According to PBE0, spinel FeV2O4 has a computed least direct gap of 2.95 eV.
According to r²SCANh, LiTi2O4 spinel has a net moment of 0.1 μB/atom.
According to PBEsol, silver orthomolybdate (Fd-3m) has a static permittivity of 11. Experimentally, Ag2MoO4 (Fd-3m) has a static permittivity of 8.08 (ceramic, microwave, sintered at 450 C).
At the HISS level, Ba3Tb2P4S16 (Pbcn) (on the r2SCAN structure) (remark: 4f levels left out) shows a computed least direct gap of 3.85 eV.
According to B3LYP, CaZn2N2 (P-3m1) (on the r2SCAN structure) has a computed least direct gap of 2.33 eV. In the lab, CaZn2N2 (P-3m1) shows a band gap of 1.92 eV (trigonal, isostructural to CaMg2N2, ceramic, 300 K, photoluminescence).
At the PBE0 level, wurtzite BeO (P63mc) shows a Debye temperature of 1283 K. In the lab, it shows a Debye temperature of 1173 K (approximate).
At the PBEsol level, MnP-type nickel monosilicide shows a bulk modulus of 185 GPa. In experiments on it, the bulk modulus is 165 GPa (powder, 300 K, synchrotron X-ray diffraction in a diamond anvil cell).
At the r²SCAN+rVV10 with independent particles and HSE06's gap, where absorption reaches 1 per μm level, CaMg2Bi2 (P-3m1) (on the r2SCAN+rVV10 structure) shows a computed optical gap of 1.29 eV.
At the B3LYP level, cobalt titanium trioxide (R-3) (on the r2SCAN+U structure) shows a computed least direct gap of 3.83 eV.
At the r²SCAN+D4 level, beta-PbO2 (P42/mnm) shows an energy of formation of -1.0 eV/atom. Experimentally, PbO2 (P42/mnm) has a formation enthalpy of -277.4 kJ/mol (tetragonal, 298 K).
At the r²SCAN0 level, alpha-trimagnesium diantimonide (on the r2SCAN+rVV10 structure) shows a computed least direct gap of 2.77 eV.
At the rVV10 level, pyrite-type osmium diselenide shows a lattice constant a of 6.098 Å. Experimentally, it has a = 5.946 Å (experimental value quoted from Stassen and Heyding 1968).
According to revTPSS, C15 TaCo2 has a lattice constant a of 6.641 Å. Measurements on it find a = 6.72 Å (β, C15 Cu2Mg type, high-temperature phase).
At the HSE06, corrected for spin-orbit coupling level, diiridium trisulfide (Pbcn) shows a computed least direct gap of 1.77 eV.
At the PBEsol level, K2CuIn3Se6 (C2/c) shows a lattice constant a of 11.450 Å, a lattice constant b of 11.458 Å, a lattice constant c of 21.323 Å and a cell angle β of 97.94 degrees.
At the HSEsol level, B1 rubidium bromide shows a computed least direct gap of 5.40 eV. When RbBr (Fm-3m) is measured, the band gap is 7.7 eV (single crystal).
According to vdW-DF2, Heusler Ni2HfAl has a volume of 15 Å³/atom.
At the BLYP level, Sr2YbNbO6 (P21/c) shows a lattice constant a of 5.879 Å, a lattice constant b of 5.947 Å, a lattice constant c of 10.183 Å and a cell angle β of 125.05 degrees. In the lab, it shows a = 5.79, b = 5.817 Å (295 K, neutron powder diffraction, on the paper's own axes).
At the optB86b-vdW level, AlB2-type lutetium diboride (P6/mmm) shows a volume of 11 Å³/atom. Measurements on it find a volume of 11.26 Å³/atom (diffraction).
According to revTPSS, CdCl2-type nickelous chloride (R-3m) (remark: it relaxed far from the starting structure) has a lattice constant a of 3.459 Å and a lattice constant c of 21.732 Å. Measurements on it find a = 3.47 Å.
At the revPBE+D3 level, alpha-BIBO (C2) shows a static permittivity of 10. In experiments on it, the static permittivity is 12 (α, single crystal, 298 K, component eps11, constant stress).
At the r²SCAN+rVV10 level, body-centered cubic elemental sodium shows a longitudinal speed of sound of 3.40 km/s, a transverse speed of sound of 1.70 km/s and a Debye temperature of 158 K. Experiment gives it a longitudinal speed of sound of 3.31 km/s (bcc), a transverse speed of sound of 1620 m/s and a Debye temperature of 158 K (low temperature limit).
At the PBEsol level, Rb3Sb2Br9 (P-3m1) shows an energy of formation of -1.1 eV/atom.
According to HSE06+D3, zinc-blende gallium monophosphide has a computed band gap of 2.2 eV. Experimentally, it has a band gap of 2.26 eV (approximate).
According to BLYP, magnesium gallium sulfide (C2/c) has an energy of formation of -1.0 eV/atom.
According to r2SCAN, antifluorite dilithium selenide (Fm-3m) has a lattice constant a of 5.985 Å. As measured, Li2Se (Fm-3m) has a = 6 Å (fluorite, X-ray diffraction).
According to r²SCAN0, Cs2HgSe2 (Pbam) has a computed band gap of 3.7 eV. Measurements on it find an optical gap of 3.0 eV (at an unstated temperature, by diffuse reflectance, on a powder).
According to revPBE, TlBiS2 (R-3m) has a computed least direct gap of 0.69 eV. Experimentally, TlBiS2 (R-3m) has a band gap of 0.4 eV.
At the r2SCAN level, scheelite-type hafnium germanate shows a volume of 10 Å³/atom. Experiment gives HfGeO4 (I41/a) a volume of 10.34 Å³/atom (diffraction).
According to PBE+D3, 1T-SnSe2 (P-3m1) has a volume of 26 Å³/atom. Experiment gives it a volume of 25.64 Å³/atom (diffraction).
At the PET-MAD (a learned potential that was trained on r²SCAN), at its own relaxed structure and not DFT's level, Pd2Ga (Pnma) shows an energy of formation of -0.7 eV/atom. When it is measured, the formation enthalpy is -193.2 kJ/mol, or -0.6675 eV/atom (powder, direct synthesis calorimetry).
At the revPBE+D3 level, pseudo-hollandite TlCr5Se8 (remark: D3 may have made this false) shows a spin moment of Cr of 2.73 μB.